DFT results

SnCd₃Te₄ (I4̄2m) by DFT-PBEsol => volume 36.8 Å^3/atom
bcc vanadium metal by DFT (r2SCAN) => volume 13.3 Å^3/atom; vs expt.: volume 13.94 Å³/atom (diffraction)
KRbAl₂S₄ (Pm) by SG4 => volume 30.5 Å^3/atom
SrMgAl₄ (P6/mmm), [112̄0] axis strained uniaxially by -1% by SCAN => volume 22.2 Å^3/atom
Sb₂Al₂PAs₃ (R3m) by DFT (r2SCAN) => volume 27.6 Å^3/atom
zinc-blende ZnSe (F-43m) by DFT-PBEsol => volume 22.3 Å^3/atom; vs expt.: volume 22.55 Å³/atom (diffraction)
HgGaAsTe (Cm) by DFT-PBEsol (remark: doubtful: it relaxed to a cell whose proportions differ from the given one's by over 8%) => volume 28.1 Å^3/atom
Sn₂Cd₃Se₂Te₃ (R3m) by PET-OMat-S (machine-learned potential) => volume 28.3 Å^3/atom
Ag₃Te₂ (P4mm) by AM05 => volume 23.8 Å^3/atom
SrMgZn₂Ge₂ (P3̄m1), biaxial ε_∥ = -2.4%, (0001) plane by hybrid DFT (HSE06) => volume 20.5 Å^3/atom
Hg₃MoN₄ (Pmn2₁) by HISS => volume 15.5 Å^3/atom
SrAlO3 (Pm-3m) by WC => volume 10.9 Å^3/atom
Si₄C₃Ge (I4̄2m), [110] axis strained uniaxially by -0.5% by DFT (r2SCAN) => volume 12.5 Å^3/atom
Mn4Fe2GeSi (P-4m2), at 8 GPa by hybrid DFT (HSE06) (remark: doubtful: the run may have ended in a false, metastable or unconverged electronic or spin state) => volume 13.4 Å^3/atom
Ta₂VPt (P4/mmm) by r2SCAN+SOC => volume 16.1 Å^3/atom
SrCa2Au3 (P4/mmm) by PET-OMAD-S (machine-learned potential) => volume 24.0 Å^3/atom